According to CHGNet 0.3.0 (machine-learned potential), TaV3O8 (No. 12) has an arithmetic mean of the Voigt and Reuss shear moduli of 57.85 GPa, a Young's modulus (Voigt–Reuss–Hill average) of 158.2 GPa, a maximum phonon frequency at Γ (simulation cell) of 748.2 cm^-1, a Poisson's ratio from the Hill-averaged bulk and shear moduli of 0.367, a speed of sound (longitudinal, polycrystalline) of 6.856 km/s and a v_t (polycrystal) of 3.139 km/s.
At the PET-MAD-S 1.6 (machine-learned potential) level, ordered Ge1.5Sn1.5N4 (No. 6) shows an arithmetic mean of the Voigt and Reuss shear moduli of 49.37 GPa, a Young's modulus (Voigt–Reuss–Hill average) of 132.3 GPa and a maximum phonon frequency at Γ (simulation cell) of 866.7 cm^-1.
According to MACE-MPA-0 (machine-learned potential), gallium nitride (GaN) has an arithmetic mean of the Voigt and Reuss shear moduli of 102.0 GPa, a Young's modulus (Voigt–Reuss–Hill average) of 251.1 GPa, an elastic constant C11 of 309.8 GPa, an elastic constant C12 of 102.9 GPa, an elastic constant C13 of 56.24 GPa and an elastic constant C33 of 346.5 GPa. As measured, it has a shear modulus of 118 GPa, a Young's modulus of 294 GPa, a C11 of 390 GPa (single crystal, 300 K), a C12 of 145 GPa (298 K), a C13 of 106 GPa (single crystal, 300 K) and a C33 of 390 GPa (wurtzite, 298 K).
According to MACE-MPA-0 (machine-learned potential), Ag2ZnSnO4 (No. 12) has an arithmetic mean of the Voigt and Reuss shear moduli of 34.26 GPa, a Young's modulus (Voigt–Reuss–Hill average) of 92.76 GPa, a Poisson's ratio from the Hill-averaged bulk and shear moduli of 0.354, a speed of sound (longitudinal, polycrystalline) of 4.727 km/s, a v_t (polycrystal) of 2.249 km/s and an elastic Debye temperature θ_D of 310.9 K.